First-principles data

## K₅CuO₂I₂ (No. 55)
DFT (r2SCAN) results
magnetic moment per atom: 0.00 Bohr magnetons per atom

## TiFeCo₄Sn₂ (No. 123)
DFT (r2SCAN) results
formation energy per atom: -0.20 eV per atom

## CoMo₃N₄ (No. 164)
DFT-PBE results
max. atomic moment: 1.73 μ_B
saturation magnetization: 0.00 T
magnitude of the spin polarisation of the Fermi-level density of states: 0.0 %
energy change from FM to the most stable non-FM ordering: -59 meV per magnetic atom

## Mn₂WO₆ (No. 163)
r2SCAN+rVV10 results
mass per unit volume: 6.80 g/cc
energy above the convex hull of competing phases: 45 meV per atom
energy of cohesion: 5.81 eV per atom

## VCoGe (No. 62), spin polarization neglected
DFT (r2SCAN) results
atomic volume: 12.6 Å³ per atom

## NaRh₂AsO₆ (No. 12), temperature: 800
PET-MAD, by classical dynamics at 300 K results
linear CTE at 300 K (MD, universal potential): 18.1 ppm/°C

## rubidium germanium tribromide (RbGeBr₃) (No. 198)
r2SCAN+rVV10 results
mass per unit volume: 3.45 g/cc
energy above the convex hull of competing phases: 49 meV per atom
energy of cohesion: 3.01 eV per atom

## RbY₃Te₅ (No. 12)
hybrid DFT (HSE06) results
calculated min. direct gap: 1.64 eV

## LiCuI₂ (No. 156)
r2SCAN+rVV10 results
atomic volume: 29.0 Å³ per atom

## europium iron arsenide (EuFe₂As₂) (No. 139)
DFT (r2SCAN) results
mass per unit volume: 7.19 g/cc
energy above the convex hull of competing phases: -57 meV per atom
energy of cohesion: 4.10 eV per atom
N(E_F): 0.23 per eV per atom

## BaTm₂NiO₅ (No. 71)
r2SCAN+U results
remark: 4f moments left out
magnetic moment per atom: 0.00 Bohr magnetons per atom

## Ca₂GaTaO₆ (No. 148)
hybrid DFT (HSE06) results
calculated min. direct gap: 6.21 eV
mass per unit volume: 6.14 g/cc
energy above the convex hull of competing phases: 17 meV per atom

## Sr₂Fe₂O₅ (No. 46)
r2SCAN+U results
atomic volume: 13.6 Å³ per atom
experiment: volume 13.57 Å³/atom (diffraction)

## NiMn2Cl6 (P-1)
r2SCAN+U results
formation energy per atom: -1.39 eV per atom

## Ca3Y2Te6 (R-3m)
hybrid DFT (HSE06) results
calculated min. direct gap: 2.48 eV

## Ba₃In₂P₄ (No. 15)
DFT-PBE results
atomic volume: 30.7 Å³ per atom

## Zr₃Nb₂GaAl₃ (No. 63)
DFT (r2SCAN) results
formation energy per atom: -0.46 eV per atom

## YAlTe₃ (No. 160)
DFT (r2SCAN) results
optical dielectric constant calculated with r2SCAN: 8.13

## AuBe₂N (No. 122)
DFT (r2SCAN) results
formation energy per atom: -0.51 eV per atom

## ScAg₃ (No. 221), spin polarization neglected
DFT (r2SCAN) results
mass per unit volume: 8.24 g/cc
energy of cohesion: 3.22 eV per atom
N(E_F): 0.68 per eV per atom

## CdNiAlO4 (C2/c)
r2SCAN+U results
magnetic moment per atom: 0.00 Bohr magnetons per atom

## boron thiophosphate (BPS₄) (No. 23)
hybrid DFT (HSE06) results
formation energy per atom: -0.38 eV per atom

## LiScTiO4 (Pmc21)
DFT (r2SCAN) results
magnetic moment per atom: 0.00 Bohr magnetons per atom

## Cs₃FeO₃ (No. 38)
r2SCAN+rVV10 results
max. atomic moment: 2.26 μ_B
saturation magnetization: 0.00 T

## Ba₂FeSnO₆ (No. 107), pair: Fe Sn
a learned potential, in random cells that it relaxed and DFT didn't results
E_ord (MLIP energies, cells relaxed with the MLIP and not DFT): -14 meV per atom

## NdMg2 (Fd-3m)
DFT-PBE results
bulk elastic modulus: 39 GPa

## La3AgCd3Sn2 (P-62m), (10-10) surface
DFT (r2SCAN) results
surface formation energy: 0.95 J m-2

## TlSmS₂ (No. 166)
vdW-DF-cx results
remark: 4f levels left out
calculated E_gap: 1.42 eV

## Dy₂GaGe₂ (No. 71)
DFT (r2SCAN) results
formation energy per atom: -0.81 eV per atom

## M'-yttrium orthotantalate (No. 13)
DFT-PBE results
formation energy per atom: -3.26 eV per atom
experiment: formation enthalpy -2067 kJ/mol (M' monoclinic, powder, 298 K, oxide melt solution calorimetry with literature oxide enthalpies)

## Rb₂K₇Cl₁₁ (No. 10)
r2SCAN+rVV10 results
mass per unit volume: 2.10 g/cc
energy of cohesion: 3.17 eV per atom

## AgIn₅Se₈ (No. 111)
DFT (r2SCAN) results
bulk elastic modulus: 30 GPa